6H hexagonal perovskite RbMgCl3: calculated and measured properties

Volume: calculated: r2SCAN+rVV10 25.01 Å³/atom | expt.: 25.54 Å³/atom (diffraction)
Density: calculated: r2SCAN+rVV10 2.87 g/cm³ | expt.: 2.77 g/cm³ (6H, single crystal)